Simulation summary

DFT (PBEsol) run on ScInAl2N4 (space group Imma), Imma order with 62% unlike pairs finished: cell volume per atom = 10 A^3/atom
DFT (PBE) run on HgTe (space group F-43m), lattice parameters set to CdTe values (remark: without LO-TO splitting) finished: highest-frequency Γ mode without LO–TO splitting = 103 cm^-1 [measured: HgTe (zinc blende, F-43m): highest zone-centre phonon = 116 cm⁻¹ (film, 1.5 K, resonant Raman scattering)]